Calculated properties

DFT (r2SCAN) run on Sc3PO3 in P63/mmc, hexagonal finished: net moment = 0.00 μB/atom
DFT (r2SCAN) run on CsKHfCl6 in F-43m, cubic finished: highest zone-centre line's slope with pressure = 8.33 cm⁻¹ per GPa, highest zone-centre line's Grüneisen parameter = 0.33, highest Raman-active line's slope with pressure = 8.33 cm⁻¹ per GPa, least Grüneisen parameter of a zone-centre line above 50 cm⁻¹ = 0.28, bulk modulus under hydrostatic pressure = 13 GPa
DFT (r2SCAN) run on RbLiSn2P2 in P-3m1, gap: HSE06, wavelength: 589, thickness: 500 finished: calculated Kane energy of the transition across the least direct gap = 2.57 eV
DFT (r2SCAN) run on La2Cd17 in R-3m finished: energy of formation = -0.23 eV/atom
DFT (r2SCAN) run on Ni11P4 in P1, triclinic finished: energy of formation = -0.42 eV/atom
DD-RSH-CAM with spin-orbit coupling run on Ag2SiP2 in I-42d, tetragonal finished: calculated excess of the least direct gap over the band gap by DD-RSH-CAM = 0.02 eV
r²SCAN, from the optical spectrum run on Li5Hg3 in P4/mmm, tetragonal finished: plasma energy of the free electrons = 6.91 eV
hybrid DFT (HSE06) run on Hg2CdZnSe4 in I-4 finished: calculated band gap = 0.83 eV
DFT (r2SCAN) run on NaMnSb in P4/nmm finished: density-of-states mass of the electrons = 2.29 mₑ, electron mass in the lightest direction = 1.15 mₑ, electron mass in the heaviest direction = 1.20 mₑ, electrons' distance to the next band at their edge = 0.00 eV, density-of-states mass of the holes = 2.35 mₑ, hole mass in the lightest direction = 0.44 mₑ
DFT (r2SCAN) run on Cr2Ir2C in R-3m finished: energy of formation = -0.08 eV/atom
rev-vdW-DF2 run on AuSeBr in P21/c, monoclinic finished: energy of formation = -0.11 eV/atom
DFT (PBEsol) run on ErSc3O6 in Pcca, orthorhombic finished: energy of formation = -3.65 eV/atom
r²SCAN+rVV10 run on KI5O13 in C2, monoclinic finished: volume = 15.6 Å³/atom
DFT (r2SCAN) run on Nb3Te4 in P63/m finished: net moment = 0.00 μB/atom
DFT (r2SCAN) run on CuGa2SbTe2 in I-4m2, tetragonal finished: net moment = 0.00 μB/atom
r²SCAN with spin-orbit coupling run on InNbS2 in P-6m2 finished: mean spin splitting at the Fermi level in r2SCAN = 41 meV
HSE06, on the structure from r²SCAN, of the electrons alone, at long wavelengths run on K2MgF4 in I4/mmm finished: birefringence in HSE06 = 0.002, refractive index in HSE06 = 1.387; vs measured: refractive index 1.377 (at 589 nm, least principal value)
hybrid DFT (HSE06) run on NaBiS2 in P4/nmm, tetragonal finished: calculated least direct gap = 1.20 eV; vs measured: NaBiS2 (alloy, Fm-3m): band gap 1.4 eV (nanostructure, optical absorption)
r²SCAN+rVV10 run on TlGeI2Cl in Cmc21, orthorhombic finished: net moment = 0.00 μB/atom
r²SCAN+rVV10 run on KNa2Cu3Sb2 in R-3m, rhombohedral finished: density = 4.62 g/cm³, energy above competing phases = 57 meV/atom, cohesive energy = 2.93 eV/atom
DFT (r2SCAN) run on SrPr2Sc2O7 in I4/mmm (remark: 4f moments left out) finished: net moment = 0.00 μB/atom
DFT (r2SCAN) run on rock salt CuCl finished: static permittivity = 74.2; vs measured: CuCl (cubic, -43m, F-43m): static permittivity 10 (unclamped)
r²SCAN+rVV10 run on TlHgBr3 in P4/mmm finished: volume = 30.5 Å³/atom
PBE0 run on Li2Si3B2O10 in P3121 finished: net moment = 0.00 μB/atom